Simulation summary

| Formula | Symmetry | Theory | Volume [Å³ per atom] | measured |
|---|---|---|---|---|
| Pb2SnNbO6 | P4/mmm | DFT-PBEsol | 13.6 | - |
| Cu2AuSn | F-43m | DFT-PBEsol | 15.7 | - |
| NaH | Fm-3m | DFT-PBE | 14.2 | volume 14.53 Å³/atom (diffraction) |
| MoReSe4 | Cm | PBE+D3(BJ) | 19.6 | - |